Computed values

crystal, symmetry, measured, theory, result
beta-Si3N4, P63/m, "electronic permittivity 4, refractive index 2.11 (β, at 589 nm, greatest principal value, depends strongly on additives or impurities)", r²SCAN, ε∞ 4.00; phonon contribution to the static permittivity 3.70; n 2.00; n_max − n_min 0.021; reflectance in the transparent region below the gap 0.111; electronic polarisability 8.69 Å³ per formula unit
orthorhombic Ba2PdH4, No. 62, -, r²SCAN, ε∞ 6.58; phonon contribution to the static permittivity 8.54; n 2.57; n_max − n_min 0.092; reflectance in the transparent region below the gap 0.193; electronic polarisability 18.4 Å³ per formula unit
Ba6HfO8, Fm-3m, -, HSE06, ε∞ 3.43; n 1.85; n_max − n_min 0.000; reflectance in the transparent region below the gap 0.089; electronic polarisability 33.3 Å³ per formula unit
tetragonal In2IrO6, No. 136, -, PBEsol+U, ε∞ 12.3; phonon contribution to the static permittivity 16.3; n 3.50; n_max − n_min 0.036; reflectance in the transparent region below the gap 0.309; electronic polarisability 20.8 Å³ per formula unit